| Formula | Space group | System | expt. | Theory | Result |
|---|---|---|---|---|---|
| Ta7MnFe8Sb8 | F-43m | - | - | DFT (r2SCAN) | energy of formation -0.15 eV/atom |
| CaTc2Ge2 | C2/m | - | - | DFT (r2SCAN) | density 6.93 g/cm³; cohesive energy 4.82 eV/atom; states at Fermi level 0.574 per eV per atom |
| Cs2Ag2GeTe4 | Ibam | no spin | - | DFT (r2SCAN) | calculated band gap 1.02 eV |
| AlCr(BO3)2 | R-3 | temperature: 300, grain: 20 | - | Boltzmann equation in r2SCAN+U | mean width of the phonons, as a share of their frequency, at 300 K by the Boltzmann equation in r2SCAN+U 0.56 %; share of the lattice thermal conductivity that is tunnelling between modes at 300 K by the Boltzmann equation in r2SCAN+U 0.78 % |
| Sr2Pb | Pnma | - | - | hybrid DFT (HSE06) | calculated band gap 0.25 eV |
| ZrTe2 | R-3m | - | - | r2SCAN+D4 | calculated band gap 0.00 eV |
| KGeNbO5 | Pna2_1 | - | - | DFT (r2SCAN) | energy of formation -2.42 eV/atom |
| TbCu3FeTi3O12 | R-3 | - | - | r2SCAN+U | bulk modulus 226 GPa |
| CrB-type YGe | Cmcm | spin-orbit: if heavy | - | DFT (r2SCAN) | logarithmic mean energy of the phonons that couple in r2SCAN, with any correction for spin-orbit coupling 16.2 meV; product of λ and the phonons' mean square energy in r2SCAN, with any correction for spin-orbit coupling 102 meV² |
| Zr5TiN6 | C2/m | no spin | - | DFT (r2SCAN) | calculated band gap 0.00 eV |
| PuB2 | P6/mmm | - | volume 11.38 Å³/atom (diffraction) | DFT (r2SCAN) | volume 11.8 Å³/atom |
| K2HgGeTe4 | I-42m | - | - | DFT (r2SCAN) | density 5.26 g/cm³; energy above competing phases -10 meV/atom; cohesive energy 2.53 eV/atom |
| WSi2O6 | C2/c | - | - | r2SCAN+U | volume 12.3 Å³/atom |
| ZnBe4O5 | P2_1 | - | - | DFT (r2SCAN) | bulk modulus 206 GPa |
| ZnTeO3 | Pbca | - | - | r2SCAN+rVV10 | bulk modulus 65 GPa |
| AuAlSnTe4 | P2/m | - | - | HSE06+D3 | energy of formation -0.20 eV/atom |